Calculated properties

With SCAN, we obtain for marcasite-type NiSb2 (biaxially strained by +1.2% in the (001) plane) a computed band gap of 0.00 eV. With PBE, we obtain for a 2D form of MoSeTe a computed minimum vertical band gap of 1.119 eV. Calculations on Li3As (Fm-3m) with PBEsol yield a V/N of 14.3 Å³ per atom. In experiments on Li3As (P63/mmc), the volume is 16.27 Å³/atom (diffraction). With PBEsol, we obtain for CoCu2S4Sn (Fmm2, No. 42) a maximum first-shell bond length around cobalt of 2.210 Å. Calculations on Co4MnP4W3 (Pm, No. 6) (biaxially strained by -0.8% in the (010) plane) with PBEsol yield a maximum first-shell bond length around manganese of 2.544 Å. With PET-OMAD-S (machine-learned potential), we obtain for Pb6Se7Sn2Te (Pm, No. 6) a formation energy from the elements of -0.48 eV atom⁻¹. Calculations on BaEuNi4P4 (C2/m, No. 12) (biaxially strained by +1.2% in the (100) plane) with PBEsol yield a maximum first-shell bond length around phosphorus of 2.298 Å and a perpendicular strain ε_⊥ along the (100) normal of -1.953 %. With PBEsol, we obtain for Cu3TaAs2I2 (Cc) a theoretical density of 6.762 g cm⁻³, an average distance from each atom to its closest neighbor of 2.433 Å, an a-axis lattice constant of 13.96 Å, a lattice constant b of 8.213 Å, a cell length c of 8.103 Å and a β (conventional cell) of 124.9 °. Calculations on Al5Ni4Pt (P4/mmm, No. 123) with PBEsol yield a V/N of 12.3 Å³ per atom. With PBE, we obtain for Cd2MgO4Zn (Pm, No. 6) a V/N of 14.4 Å³ per atom. Calculations on Al2AsGa2Sb3 (R3m, No. 160) ([0001] axis strained uniaxially by -2.25%) with PBEsol yield a V/N of 26.9 Å³ per atom. Calculations on Ag4La2MgTl (P4/mmm, No. 123) with r2SCAN yield a formation energy from the elements of -0.27 eV atom⁻¹. Calculations on SnTi3 (Fm-3m, No. 225) with PBEsol yield a formation energy from the elements of -0.25 eV atom⁻¹. With LAK, we obtain for C6Ta5W (Cmmm, No. 65) a computed band gap of 0.00 eV. Calculations on NbSnTe4 (P3m1, No. 156) with r²SCAN+rVV10 yield an electronic DOS in a window of about ±0.2 eV centered on the Fermi energy of 0.746 states/eV per atom. Calculations on AlB3N4 (P-6m2, No. 187) (under 1.5 GPa) with GW (G₀W₀@PBE) yield a computed band gap of 3.88 eV.